formula & space group & case & functional & remark & result & measured \\
\hline
LiCo6In3Sb3 & P-6m2 & - & SevenNet-0 (machine-learned potential) & - & formation energy per atom -0.09 eV atom⁻¹ & - \\
ZnB₂ZrO₆ & R-3, No. 148 & cell parameters taken from CdB₂ZrO₆ & DFT (PBE) & - & average nearest-neighbour interatomic distance 1.568 Å; average of the 6 shortest interatomic distances from the Zn site 2.306 Å & - \\
Zn3CS & Pmmm & - & DFT-LDA & - & formation energy per atom 0.20 eV atom⁻¹ & - \\
ScInN₂ & P4/mmm, No. 123 & uniaxial strain ε = +1% along [001] & DFT-LDA & - & a 3.178 Å; c lattice constant 4.606 Å; density 6.702 g/cm^3; average nearest-neighbour interatomic distance 2.247 Å; minimum first-shell distance around N 2.247 Å; distance from nitrogen to the furthest atom in its first coordination sphere 2.303 Å & - \\
Au₃In & P-3m1, No. 164 & - & rSCAN & - & Fermi-surface average of vF 10.23 10⁵ m/s & - \\
B2 TiRu & Pm-3m, No. 221 & under 2.5 GPa & DFT (r2SCAN) & - & density of states within about 0.2 eV of the Fermi energy 0.223 states/eV per atom; Fermi-surface average of vF 7.563 10⁵ m/s & - \\
CuCl (cuprous chloride) & F-43m, No. 216 & cell parameters taken from CuBr & DFT (PBE) & doubtful: the gap is so narrow that the bands may be inverted & conduction-band effective mass 0.19 m₀ & unstrained CuCl (F-43m): electron mass = 0.5 m_e (quoted handbook value) \\
ZrSiN₂O & Cc, No. 9 & - & DFT (PBE) & - & formation energy per atom -1.81 eV atom⁻¹ & - \\
ZrGe₂SiTe₈ & C2/m, No. 12 & - & DFT (PBEsol) & - & calculated energy gap 0.00 eV & - \\
B₂NP & R3m, No. 160 & +3% (0001) biaxial strain & GFN1-xTB (tight binding) & - & minimum optical phonon frequency ω_min at the Γ point (imaginary modes negative) 279.4 1/cm & - \\
L11 NiCu & R-3m & - & DFT (PBEsol) & - & Fermi-surface average of vF 3.541 10⁵ m/s; unscreened plasma energy averaged over polarisation directions 5.435 eV; in-plane Drude plasma frequency 5.799 eV; c-axis unscreened plasma energy 4.623 eV; out-of-plane (c-axis) ρλ product 11.06 10⁻¹⁶ Ω m² & - \\
HfSiO₄ (hafnium orthosilicate) & I4₁/amd, No. 141 & [110]–[001] shear strain: +3% & PET-OMAD-S (machine-learned potential) & - & elastic strain energy 3.240 meV atom⁻¹; shear stress σs 3.234 GPa & - \\
CuIn₂SbS₂ & I-4m2, No. 119 & - & DFT (PBEsol) & - & volume 24.9 Å³ per atom & - \\
Li₂TaNbO₆ & R-3, No. 148 & - & DFT (PBEsol) & - & elastic tensor component C13 104.8 GPa; elastic tensor component C33 285.3 GPa; elastic tensor component C44 111.3 GPa; Voigt-Reuss-Hill Poisson ratio ν_VRH 0.227; longitudinal acoustic velocity (polycrystalline average) 6.833 km/s; isotropic aggregate VS 4.062 km/s & - \\
Ru4GeSi3 & R3 & +1.2% uniaxial strain along [0001] & PET-OMat-S (machine-learned potential) & - & elastic strain energy 1.622 meV atom⁻¹; longitudinal stress in uniaxial tension (+) or compression (−) 3.190 GPa & - \\
EuSrSe₂ & P4/mmm, No. 123 & - & DFT (PBE) & without LO-TO splitting & maximum zone-center phonon frequency (no LO-TO splitting) 150 1/cm & - \\